Computed values

Within DFT-HSE06, S3 Sn1 Ti1 (P21/c) is found to have a computed minimum direct energy gap of 0.32 eV.
Ba2 Co1 Cu2 O7 Y1 (Pmmm) was studied in DFT-r2SCAN, where its net magnetic moment μ equals 0.00 μB per atom.
Within DFT-r2SCAN, Al3 Eu1 Ga1 Ni1 (Cmcm) is found to have a theoretical density of 5.68 g/cc, an energy relative to competing phases of 36 meV/atom, an E_coh per atom of 3.93 eV atom⁻¹ and a DOS at EF of 0.36 per eV per atom.
Within DFT-r2SCAN, F2 I1 Na1 O2 (Cmcm) is found to have an average volume per atom of 15.5 Å3/atom. Measurements on F2 I1 Na1 O2 (Cmcm) find a volume of 15.43 Å³/atom (293 K, diffraction).
Within DFT-r2SCAN, B6 Ca1 Mn2 (Immm) is found to have a K0 of 183 GPa.
Cl3 Cr1 Tl1 (P3121) was studied in r2SCAN+U, where its maximum magnetic moment on an individual atom equals 3.48 μB, its saturation magnetisation μ_0M_s equals 0.38 T and its energetic preference for ferromagnetism over the lowest-lying alternative ordering equals 64 meV per magnetic atom.
Within r2SCAN+U, VO (P3m1) is found to have a computed minimum direct energy gap of 2.37 eV.
Within DFT-r2SCAN, Mg1 Pb5 (P63/mmc) is found to have a theoretical density of 9.72 g/cc, an energy relative to competing phases of 106 meV/atom, an E_coh per atom of 2.57 eV atom⁻¹ and a DOS at EF of 0.44 per eV per atom.
Pb3I5Br (P-1) was studied in DFT-PBE, where its computed minimum direct energy gap equals 2.61 eV.
Within r2SCAN+rVV10, Br1 Gd1 O4 Sb2 (P21/c) is found to have an E_form of -2.19 eV atom⁻¹.
I2 In1 Tl1 (Amm2) was studied in r2SCAN+rVV10, where its computed band gap Eg equals 1.75 eV.
Within DFT-PBE, titanium tetrachloride (I-42m) (no spin) is found to have an E_form of -1.66 eV atom⁻¹.
Within r2SCAN+rVV10, Cs1 Pa1 S3 (P63/mmc) is found to have an average volume per atom of 31.7 Å3/atom.
hafnium tungstate (P-3m1) was studied in DFT-HSE06, where its average volume per atom equals 17.5 Å3/atom.
Within DFT-PBE, HfOs2 (P63/mmc) is found to have a theoretical density of 18.44 g/cc, an energy relative to competing phases of 54 meV/atom, an E_coh per atom of 8.13 eV atom⁻¹ and a DOS at EF of 0.90 per eV per atom.
hcp Ni (P63/mmc) was studied in DFT-r2SCAN, where its net magnetic moment μ equals 0.73 μB per atom. As measured, Ni (Fm-3m) has a saturation moment per atom of 0.6 μB (bulk).
Al2 Co1 Lu1 (Cmcm) was studied in DFT-PBE, where its net magnetic moment μ equals 0.00 μB per atom.
B2 thallium bromide was studied in r2SCAN+rVV10, where its E_form equals -0.95 eV atom⁻¹. In the lab, TlBr (Pm-3m) shows a formation enthalpy of -173.2 kJ/mol (298.15 K).
Within DFT-r2SCAN, Ba1 Bi2 Mn2 (I4/mmm) is found to have a computed minimum direct energy gap of 0.71 eV.
Ce1 O7 Re2 (Cmcm) was studied in r2SCAN+U, where its average volume per atom equals 12.7 Å3/atom.
Within r2SCAN+rVV10, cubic K3ScF6 (Fm-3m) is found to have a computed band gap Eg of 7.15 eV.
TaWOs (P4mm) was studied in DFT-r2SCAN, where its G-modulus equals 102 GPa and its elastic modulus equals 274 GPa.
PtAlSi (Pnma) was studied in DFT-r2SCAN, where its net magnetic moment μ equals 0.00 μB per atom.
Within DFT-r2SCAN, B1 Be1 F1 O2 (P21) is found to have an average volume per atom of 8.6 Å3/atom.
Ga1 Lu1 O4 Zn1 (R3m) was studied in DFT-r2SCAN, where its average volume per atom equals 11.9 Å3/atom.
Within DFT-r2SCAN, cuprite cuprous oxide is found to have a theoretical density of 6.21 g/cc, an energy relative to competing phases of 18 meV/atom and an E_coh per atom of 4.03 eV atom⁻¹. Experiment gives Cu2O (Pn-3m) a density of 6.1 g/cm³ and a cohesive energy of 3.7721 eV per atom (0 K).
Bi2 Ni1 Pd2 (P-6m2) was studied in DFT-r2SCAN, where its average volume per atom equals 19.4 Å3/atom.
demicheleite-(Cl) (bismuth sulfochloride) was studied in HSE06+D3, where its average volume per atom equals 24.5 Å3/atom. As measured, it has a volume of 25.79 Å³/atom (diffraction).
Within DFT-PBE, B6 Cu1 S3 (R-3) is found to have a theoretical density of 3.05 g/cc, an energy relative to competing phases of 206 meV/atom and an E_coh per atom of 5.03 eV atom⁻¹.
Ba4Ag3Ge20 (Pm-3n) was studied in DFT-r2SCAN, where its E_form equals -0.30 eV atom⁻¹.
Lu1 Tl3 Zr4 (I4/mcm) was studied in DFT-r2SCAN, where its G-modulus equals 47 GPa and its elastic modulus equals 120 GPa.
calcium pentafluoroaluminate (C2221) was studied in DFT-PBE, where its average volume per atom equals 14.5 Å3/atom. In experiments on CaAlF5 (C2/c), the volume is 13.09 Å³/atom (diffraction).